Sc₂O₃ (space group R3̄c) by r2SCAN+rVV10 → calculated band gap 4.69 eV; vs experiment: Sc2O3 (Ia-3): band gap 6.0 eV (approximate)
WCrO₆ (space group P2₁/m), +1% equibiaxial strain in (001) by LDA → mean electron mass 1.22 m_e
Mn₆IrNi (space group P4/mmm) by r²SCAN (remark: doubtful) → net moment 1.20 μB/atom
ordered In₀.₅Al₀.₅P (space group P4̄m2), +1.6% equibiaxial strain in (001) by PBE → lattice constant a 4.108 Å, lattice constant c 5.630 Å, density 3.561 g/cm³, mean distance to the nearest neighbour 2.456 Å, shortest distance from P to its first shell of neighbours 2.419 Å, longest distance from P to its first shell of neighbours 2.565 Å
MnCo₂Pd₅ (space group Pm) by PW91 → density of states within about 0.2 eV of the Fermi level 0.965 states/eV per atom, spin polarisation near the Fermi level -55.51 %, largest spin moment on one atom 3.555 μB
ordered Al₀.₇₅In₀.₂₅N (space group I4/mmm) by SCAN (remark: doubtful) → hole mass (harmonic mean over directions) 0.463 m_e
alpha-Al2O3 (space group R-3c), at 7.5 GPa by PET-OMAD-S (machine-learned potential) → volume 8.3 Å³/atom; vs experiment: Al2O3 (R-3c) at ambient pressure: volume 8.50 Å³/atom (diffraction)
PtPdS₄, 2D form, -3% equibiaxial in-plane strain by PBEsol → ionization energy 6.17 eV
PtCoO2 (space group R-3m) by PBE (remark: doubtful) → density of states within about 0.2 eV of the Fermi level 0.156 states/eV per atom
ordered Hf₀.₇₅Ti₀.₂₅Se₂, 2D form by HSE06 → electron affinity 5.02 eV
CdTe, +0.75% equibiaxial strain in (001) by PBEsol+D3 → volume 32.9 Å³/atom; vs experiment: unstrained CdTe (F-43m): volume 34.01 Å³/atom (diffraction)
Hf3Co4Ni2Si6 (space group Fmmm) by PET-OMat-S (machine-learned potential) → bulk modulus 181 GPa
PtNi5Al2 (space group R-3m), on the lattice of PtCu5Al2 by PBE → calculated band gap 0.00 eV
B2 NiAl (space group Pm3̄m), -1% equibiaxial strain in (110) by EAM (force field) → energy relative to the unstrained cell 2.388 meV/atom, mean in-plane stress, positive in tension -3.460 GPa
NiCoB₂ (space group P2₁/m) by PBEsol → mean distance from the Ni site to its 7 nearest neighbours 2.130 Å
HfGeO₄ (space group R3̄m) by WC (remark: doubtful: it includes the strain energy of another functional's geometry) → energy of formation -2.26 eV/atom